Computed values

Calculations on tetragonal CsSn4Bi3 (No. 123) with r²SCAN yield a volumetric mass density of 6.891 g/cm^3, an average distance from each atom to its closest neighbor of 3.165 Å, a lattice parameter a of 5.951 Å, a lattice parameter c of 8.402 Å and a ⟨d⟩ from the Sn site to its 9 NNs of 3.601 Å.

Calculations on monoclinic ordered Zn0.5Cd0.5Ga2O4 (No. 12) (+3.6% shear strain between [001] and [010]) with GGA-PBEsol (remark: doubtful) yield an εs of 13.

Calculations on Y6AlGaC2 (Fm-3m) with GGA-PBEsol yield a νH of 0.186, a polycrystalline longitudinal sound velocity of 5.959 km/s, a speed of sound (shear waves, polycrystal) of 3.702 km/s and a Debye temperature derived from elastic moduli of 430.8 K.

Calculations on tetragonal PtPdSn4 (No. 123) with PET-OMAD-S (machine-learned potential) yield a Voigt–Reuss–Hill shear modulus of 12.88 GPa, a Hill-averaged Young's modulus of 36.92 GPa, a stiffness matrix element C11 of 109.5 GPa, a stiffness matrix element C12 of 90.79 GPa, a stiffness matrix element C13 of 76.68 GPa and a stiffness matrix element C33 of 117.9 GPa.

Calculations on hexagonal K2HfH6 (No. 189) (+0.5% biaxial strain in the (0001) plane) with r²SCAN yield an εs of 7.

With r²SCAN, we obtain for hexagonal Zr6HfAl (No. 187) a lowest optical phonon frequency at Γ (imaginary shown as negative) of 86.93 cm-1.

With HSE06, we obtain for rhombohedral ordered In0.5Al0.5P0.75Sb0.25 (No. 160) (+2% biaxial strain in the (11-20) plane, other dimensions held) an average distance from each atom to its closest neighbor of 2.493 Å, a d_min(P–first shell) of 2.392 Å and a longest P bond length in the first coordination shell of 2.590 Å.

Calculations on cubic WPt3 (No. 221) with HSE03 yield a calculated band-gap energy of 0.0 eV.

As measured, CdGa2O4 (Fd-3m) has a band gap of 3.5 eV (powder, diffuse reflectance). With HSE06, we obtain for orthorhombic CdGa2O4 (No. 74) a calculated band-gap energy of 2.5 eV.

Calculations on monoclinic Ba2La2O5 (No. 12) with r²SCAN yield a formation energy of -3.3 eV atom⁻¹.

With DD-RSH-CAM, we obtain for Rb2CaCl2I2 (I4/mmm) (-1% biaxial strain in the (001) plane) a calculated lowest direct band-gap energy E_dir of 6.856 eV.

Calculations on Ti2Co3Al (R-3m) with GGA-PBEsol yield a density of states N(E) averaged over approximately EF ± 0.2 eV of 0.919 states/eV per atom, a Voigt–Reuss–Hill shear modulus of 103.0 GPa, a Hill-averaged Young's modulus of 263.1 GPa, a stiffness matrix element C11 of 365.9 GPa, a stiffness matrix element C12 of 109.4 GPa and a stiffness matrix element C13 of 120.1 GPa.

With HSE06, we obtain for hexagonal LiAuSi2 (No. 187) a calculated band-gap energy of 0.3 eV.

Calculations on SbBP2 (P3m1) with HSE06 yield a lowest optical phonon frequency at Γ (imaginary shown as negative) of -30.10 cm-1.

Calculations on tetragonal ordered TaSi1.5Ge0.5C2 (No. 119) (-3% biaxial strain in the (110) plane) with GGA-PBEsol (remark: without LO-TO splitting) yield a maximum zone-center phonon frequency (no LO-TO splitting) of 787 cm-1.

Calculations on rhombohedral Sr2AuAs (No. 166) with PET-MAD-S 1.6 (machine-learned potential) (remark: without LO-TO splitting) yield a maximum zone-center phonon frequency (no LO-TO splitting) of 153 cm-1.